DFT results

According to r2SCAN+rVV10, W4Pt3 in I4mm, no. 107 has a calculated band gap of 0.00 eV.
According to GGA-PBE, BaSrHf2O6 in Fm-3m, no. 225 has a calculated band gap of 3.63 eV.
According to HSE, Sc4AlN5 in Immm has a calculated band gap of 1.24 eV.
At the GGA-PBEsol level, ordered Sn0.5Ge0.5 in Imm2, no. 44 (ε_[010] = -1%, uniaxial) shows a calculated band gap of 0.00 eV.
According to r²SCAN, SbVBr8 in P2, no. 3 (biaxially strained by -1.5% in the (010) plane) has a calculated band gap of 0.25 eV.
At the PW91 level, Ba2ZrSnO6 in Fm-3m, no. 225 shows a calculated band gap of 3.65 eV. Experiment gives BaZr0.5Sn0.5O3 (alloy, Pm-3m) a band gap of 4.2 eV (UV-vis diffuse reflectance at room temperature).
At the GGA-PBEsol level, VMo3P4 in Pmm2, no. 25 (+3% [001] uniaxial strain, lateral dimensions fixed) shows a calculated band gap of 0.00 eV.
At the GLLB-SC level, potassium chloride (under an applied pressure of 3 GPa) shows a calculated band gap of 10.24 eV. When KCl (Fm-3m) at ambient pressure is measured, the band gap is 8.4 eV (direct).
At the HSE06@PBE level, ordered Sn0.1Si0.4Ge0.5 in I-4, no. 82 (+1% [001] uniaxial strain, lateral dimensions fixed) shows a calculated band gap of 1.02 eV.
According to optB88-vdW, ordered In0.125Ga0.875Se in P3m1, no. 156 (biaxially strained by -3% in the (0001) plane) has a calculated band gap of 1.17 eV.
According to WC, NbSiC2 in P3m1, no. 156 (ε_biax = +2% in the (0001) plane, all other strains zero) has a calculated band gap of 0.00 eV.
According to rVV10, NbMoTe4 in P-6m2, no. 187 (ε_[11-20] = -1.5%, uniaxial) has a calculated band gap of 0.00 eV.